First-principles data

| formula | space group | theory | remark | calculated band gap [eV] | lab value |
|---|---|---|---|---|---|
| monoclinic mercury(I) oxide (Hg2O) | P21/c | r2SCAN+rVV10 | - | 0.51 | - |
| Rb3KNa2P2 | P3m1 | DD-RSH-CAM with spin-orbit coupling | - | 1.28 | - |
| NaCrAs | Pnma | r2SCAN+rVV10 | - | 0.00 | - |
| monoclinic Hf5Se12Sn2 | C2/m | HSE06 | - | 1.17 | - |
| hexagonal Br3Cl3Zr2 | P-62m | HSE06 | - | 0.14 | - |
| tetragonal barium imide (BaNH) | I4mm | HSE06 | - | 2.69 | - |
| orthorhombic MgNaO4V | Cmcm | r2SCAN | - | 4.04 | - |
| tetragonal Ba2Mn3Sb2Te2 | P-4m2 | HSE06 | - | 1.07 | - |
| titanite-type CaGe2O5 | C2/c | HSE06 | - | 4.63 | - |
| tetragonal Al2Co | I4/mmm | r2SCAN | - | 0.00 | - |
| TlLu2CuS4 | R3m | HSE06 | - | 1.96 | - |
| tetragonal Be4F6O | P42/nmc | DD-r2SCANH | - | 13.95 | - |
| rhombohedral CaSe6Si2Th | R3 | HSE06 | - | 2.30 | - |
| IrAsI | P-3m1 | HSE06 | - | 1.07 | - |
| tetragonal F5GdK2 | I4mm | r2SCAN+rVV10 | - | 5.71 | - |
| tetragonal Ba4OP2 | I4/mmm | HSE06 | - | 1.28 | - |
| trigonal N2SrZn2 | P-3m1 | DD-RSH-CAM with spin-orbit coupling | - | 2.02 | band gap 1.6 eV (powder) |
| orthorhombic CrMo2Si6 | Fmmm | r2SCAN | - | 0.00 | - |
| monoclinic I7SiTaTe | C2/m | HSE06 | - | 0.44 | - |
| monoclinic terbium niobate (TbNbO4) | C2/m | HSE06 | 4f levels left out | 5.24 | - |
| Zn2In2S5 | R3m | HSE06 | - | 0.86 | band gap 2.62 eV (IIIa, 300 K, direct, E perpendicular to c, reflection) |
| tetragonal Ba2CeO6Sn | I4/m | r2SCAN | - | 2.61 | - |
| tetragonal germanium difluoride (GeF2) | P41212 | HSE06 | - | 5.22 | - |
| cubic EuH6MgTc | F-43m | r2SCAN | - | 0.00 | - |